1. aluminum niobate [F4̄3m]: DFT-HSE06 computed energy gap 6.58 eV
2. CaAu [Pnma]: DFT-r2SCAN ε″ (interband, 3 eV) 7.4, ε″ (interband, 5 eV) 4.5
3. Fe5NiPt4 [Pmmm]: DFT-r2SCAN compression modulus 211 GPa
4. Ca₂Pt₄Ga₃Bi [P4̄m2]: DFT-r2SCAN principal EFG component Vzz at the Ca site 1.78 ×10²¹ V/m², ηQ(Ca) 0.32, Ca quadrupolar coupling constant CQ (absolute value) 1.76 MHz, max. NQR freq. (Ca) 0.373 MHz, principal EFG component Vzz at the Bi site -27.6 ×10²¹ V/m², ηQ(Bi) 0.00
5. Fe4O5F3 [P1]: r2SCAN+U per-atom electron population of the occupied Fe(3d) states 5.6, occupied Fe 3d band center relative to the valence band maximum -5.78 eV, per-atom electron population of the occupied O(2p) states 5.1, occupied O 2p band center relative to the valence band maximum -2.70 eV, per-atom electron population of the occupied F(2p) states 5.7, occupied F 2p band center relative to the valence band maximum -4.67 eV
6. SrYPt₂Zn₂ [P3̄m1]: DFT-r2SCAN cell volume per atom 21.8 Å3/atom
7. HfTa2Rh5 [Pbam]: DFT-r2SCAN L* value 79, a* 2, b* coordinate in CIELAB colour space 0.00, metric chroma C*ab 2
8. Ag₂SbTe [Amm2]: DFT-r2SCAN unscreened plasma energy of the conduction electrons 5.68 eV, minimum principal-axis bare plasma energy ħω_p,min 3.02 eV, lowest-energy plasmon 3.19 eV, above-plasmon transparency window width 0.00 eV, localized surface plasmon resonance quality factor −ε1/ε2 at 633 nm 0.69, solar energy absorption of an opaque layer 35 %
9. discandium carbide [P3̄m1]: DFT-r2SCAN second-order elastic constant C11 202 GPa, second-order elastic constant C12 55.3 GPa, second-order elastic constant C13 21.8 GPa, second-order elastic constant C33 151 GPa, second-order elastic constant C44 10.2 GPa, second-order elastic constant C14 -7.1 GPa
10. Sc₃In₃ZrSe₈ [R3̄m]: r2SCAN+rVV10 ε″ (interband, 0.5 eV) 0.10, ε″ (interband, 0.75 eV) 0.07, ε″ (interband, 1 eV) 0.15, ε″ (interband, 1.25 eV) 1.3, ε″ (interband, 1.5 eV) 2.8, ε″ (interband, 2 eV) 5.7
11. Gd₅Ru₂O₁₂ [C2/m]: DFT-r2SCAN second-order elastic constant C46 6.2 GPa
12. Y2Ni12P7 [P-6]: DFT-r2SCAN compression modulus 185 GPa
13. NaAl₂WO₆ [C2/c]: DFT-HSE06 computed direct band gap 2.54 eV
14. NdCu₂Ge₂ [I4/mmm]: DFT-r2SCAN second-order elastic constant C11 194 GPa, second-order elastic constant C12 50.8 GPa, second-order elastic constant C13 75.2 GPa, second-order elastic constant C33 173 GPa, second-order elastic constant C44 69.0 GPa, second-order elastic constant C66 54.8 GPa
15. La₂ScPd₃Sn₄ [P4̄m2]: DFT-r2SCAN avg. Bader vol. (La) 23.9 Å3, avg. Bader vol. (Sc) 12.6 Å3, avg. Bader vol. (Pd) 24.2 Å3, avg. Bader vol. (Sn) 26.1 Å3
16. Y₂Zn₁₅Ga₂ [R3̄m]: DFT-r2SCAN ε″ (interband, 3 eV) 22, ε″ (interband, 5 eV) 5.1
17. YCo [R3̄m]: r2SCAN+rVV10 largest sphere-integrated spin magnetic moment 1.60 μB
18. Rb₆OCl₄ [R3̄c]: r2SCAN+rVV10 average QTAIM charge of Rb 0.82 e, average QTAIM charge of O -1.49 e, average QTAIM charge of Cl -0.86 e
19. Sr5(AsO4)3Cl [P63/m]: DFT-HSE06 computed energy gap 5.96 eV
20. Ba₄IrAg₂ [C2/m]: DFT-r2SCAN per-atom electron population of the occupied Ba(5p) states 6.0, Ba 5p-band center vs. EF (occupied states) -14.03 eV, per-atom electron population of the occupied Ir(5d) states 8.9, Ir 5d-band center vs. EF (occupied states) -1.68 eV, per-atom electron population of the occupied Ag(4d) states 9.9, Ag 4d-band center vs. EF (occupied states) -4.83 eV
21. LaZrNi₁₀ [Pmmm]: DFT-r2SCAN resistivity–mean free path product along the worst axis 20.1 ×10⁻¹⁶ Ω m², spin polarization P of the electric current 13 %
22. KAu(SO₄)₂ [P1̄]: DFT-r2SCAN principal EFG component Vzz at the K site -1.52 ×10²¹ V/m², ηQ(K) 0.43, K quadrupolar coupling constant CQ (absolute value) 2.21 MHz, max. NQR freq. (K) 1.14 MHz, principal EFG component Vzz at the S site -5.52 ×10²¹ V/m², ηQ(S) 0.79
23. Mo2Te3S [P3m1]: r2SCAN+rVV10 avg. Bader vol. (Mo) 15.2 Å3, avg. Bader vol. (Te) 29.0 Å3, avg. Bader vol. (S) 23.5 Å3
24. YPd₄P₂ [Pnma]: DFT-r2SCAN resistivity–mean free path product along the worst axis 132 ×10⁻¹⁶ Ω m²
25. gadolinium oxide [Ia3̄]: DFT-HSE06 computed direct band gap 5.18 eV; vs measured: Gd2O3 (C2/m): optical gap 5.1 eV (roughly, at an unstated temperature, by electron energy-loss spectroscopy, on a thinned polycrystal)
26. Ti2IrAu2 [Cmmm]: DFT-r2SCAN nearest-neighbour Ti–Ir distance 2.69 angstrom, nearest-neighbour Ti–Au distance 2.84 angstrom
27. CsCuCdO₂ [P2/c]: DFT-r2SCAN average QTAIM charge of Cs 0.84 e, average QTAIM charge of Cu 0.49 e, average QTAIM charge of Cd 1.07 e, average QTAIM charge of O -1.20 e
28. Rb₃La₃NpS₈ [R3̄m]: r2SCAN+rVV10 formation energy relative to the convex hull 42 meV/atom, cohesive energy 5.08 eV/atom, density ρ 4.07 g/cm³, spin-orbit-corrected formation energy per atom -2.110 eV/atom
29. C₂₂H₃₄CoN₂O₂₀Zn [P1̄]: r2SCAN+U+rVV10 second-order elastic constant C44 19.7 GPa, second-order elastic constant C55 10.4 GPa, second-order elastic constant C66 6.2 GPa, second-order elastic constant C14 -2.0 GPa, second-order elastic constant C15 2.6 GPa, second-order elastic constant C16 0.7 GPa
30. Li₂Sr₃Si₂ [Pbcm]: r2SCAN + spin-orbit coupling valence-band spin splitting 0.00 meV, valence-band spin-splitting strength αv 0.00 eV Å, magnitude of the conduction-band spin splitting 0.00 meV, spin-splitting coefficient αCB 0.00 eV Å
31. Ag₄Al₅ [P1̄]: DFT-r2SCAN plasma energy ħω_p 6.32 eV, root mean square (RMS) electron velocity on the Fermi surface 9.23 ×10⁵ m/s, λ × ρ0 12.2 ×10⁻¹⁶ Ω m², minimum plasma frequency 6.01 eV, Drude plasma energy (maximum over directions) 6.61 eV, ρλ along the most favorable axis 11.3 ×10⁻¹⁶ Ω m²
32. Na₄CuPu₃S₈ [R3̄m]: DFT-r2SCAN plasma energy ħω_p 0.60 eV, root mean square (RMS) electron velocity on the Fermi surface 0.64 ×10⁵ m/s, λ × ρ0 93.8 ×10⁻¹⁶ Ω m², minimum plasma frequency 0.40 eV, Drude plasma energy (maximum over directions) 0.68 eV, ρλ along the most favorable axis 74.3 ×10⁻¹⁶ Ω m²